Compound; Space group; Case; Method; Result; expt.
Sr2SnSbP2; P4mm; -; GGA-PBE; "lattice constant a 4.415 Å; cell parameter along the c axis 8.957 Å; density 4.543 g/cm³; avg. NN distance r_NN 2.677 Å; average Sb nearest-neighbor distance 2.479 Å"; -
W2GeSiO8; Cmmm; N substituting for O (next to 1 Si), 12.5% N; GGA-PBEsol; "lattice constant a 6.398 Å; length of lattice vector b 6.551 Å; cell parameter along the c axis 5.675 Å; mean shortest interatomic distance from the doping site 1.754 Å; relative variation of the volume per atom 0.396 %"; -
Al4P3As; R3m; Sb atom occupying an As lattice site, 1 in 4; GGA-PBEsol; "lattice constant a 3.928 Å; cell parameter along the c axis 38.51 Å; mean distance between the dopant and its 4 nearest neighbours 2.561 Å; relative variation of the volume per atom 1.563 %"; -
InGaO3; R32; N atom occupying an O lattice site (next to 2 Ga), 1 in 24; GGA-PBEsol; "lattice constant a 5.282 Å; cell parameter along the c axis 13.89 Å; mean distance between the dopant and its 2 nearest neighbours 1.977 Å; relative variation of the volume per atom 0.427 %"; -
Y2TaNbO8; P1; N atom occupying an O lattice site (site 3 of 8), 1 in 16; GGA-PBEsol; "lattice constant a 5.131 Å; length of lattice vector b 5.200 Å; cell parameter along the c axis 5.391 Å; mean distance between the dopant and its 5 nearest neighbours 2.259 Å; relative variation of the volume per atom 1.098 %"; -
LiH; R-3m; under -2.4% of biaxial strain in the (111) plane; GGA-PBEsol; "lattice constant a 2.747 Å; cell parameter along the c axis 6.972 Å"; -
B19 WIr; Pmma; -; r²SCAN; "lattice constant a 4.460 Å; length of lattice vector b 2.774 Å; cell parameter along the c axis 4.834 Å; density 20.88 g/cm³; avg. NN distance r_NN 2.725 Å; smallest interatomic separation 2.725 Å"; a = 4.452, b = 2.76, c = 4.811 Å (on the paper's own axes)
Hf8C5; R-3m; Zr atom occupying a Hf lattice site (3-fold site), 12.5% Zr; r²SCAN; "lattice constant a 6.561 Å; cell parameter along the c axis 15.98 Å; relative variation of the volume per atom 0.698 %"; -
RbCOF3; P2_1/c; K atom occupying a Rb lattice site, 1 in 8; r²SCAN; "lattice constant a 5.689 Å; length of lattice vector b 7.304 Å; cell parameter along the c axis 8.812 Å; mean distance between the dopant and its 15 nearest neighbours 3.113 Å; relative variation of the volume per atom -1.431 %"; -
HfTiSn2S8; C2/m; -; GGA-PBE; "lattice constant a 12.56 Å; length of lattice vector b 7.415 Å; cell parameter along the c axis 7.170 Å"; -
CdZnSeTe; R3m; -; GGA-PBE; "lattice constant a 4.377 Å; cell parameter along the c axis 21.40 Å; density 5.392 g/cm³; avg. NN distance r_NN 2.581 Å; smallest interatomic separation 2.479 Å"; -
InP; -; S atom occupying a P lattice site, 1 in 16; GGA-PBE; "lattice constant a 5.971 Å; mean distance between the dopant and its 4 nearest neighbours 2.666 Å; relative variation of the volume per atom 1.224 %"; -
calcite-type CrBO3; -; -; GGA-PBEsol; "lattice constant a 4.568 Å; cell parameter along the c axis 14.17 Å"; a = 4.573, c = 14.23 Å (diffraction)
BaHCl; P4/nmm; -; GGA-PBE; "lattice constant a 4.426 Å; cell parameter along the c axis 7.297 Å; density 4.037 g/cm³; avg. NN distance r_NN 2.874 Å; mean interatomic distance between hydrogen and its 4 nearest neighbouring atoms 2.679 Å"; a = 4.394, c = 7.238 Å (diffraction), density 4.08 g/cm³ (PbClF type, 298 K)
InGa3Al2N6; Cm; Ge atom occupying a Ga lattice site (site 3 of 3), 16.7% Ge; GGA-PBE; "lattice constant a 12.06 Å; length of lattice vector b 3.247 Å; cell parameter along the c axis 7.743 Å; mean distance between the dopant and its 4 nearest neighbours 1.941 Å; relative variation of the volume per atom 1.263 %"; -
zinc-blende GaP; F-43m; -; r²SCAN; "lattice constant a 5.451 Å; density 4.129 g/cm³; avg. NN distance r_NN 2.360 Å; smallest interatomic separation 2.360 Å"; a = 5.451 Å (cubic, 300 K), density 4.13 g/cm³ (theoretical density)